Compound	Symmetry	System	Method	Result	experimental value
VSeTe	No. 160	-	r²SCAN	net magnetic moment μ 0.32 μB/atom	-
PtRu3GeSi3	No. 6	-	MACE-MPA-0 (machine-learned potential)	isotropic shear modulus μ (Hill approximation) 94.68 GPa; E_VRH 244.0 GPa; Poisson's ratio from the Hill-averaged bulk and shear moduli 0.288; polycrystalline P-wave velocity 5.811 km s⁻¹; polycrystalline shear wave velocity 3.169 km s⁻¹; elastic-constant Debye temperature TD 432.3 K	-
BiSbSeTe2	No. 44	uniaxial strain ∥ [100]: +2.25%	PET-OMAD-S (machine-learned potential)	V/N 29.9 Å^3/atom	-
spinel CuCo2S4	-	-	GGA-PBEsol	V/N 14.5 Å^3/atom	volume = 15.14 Å³/atom (diffraction)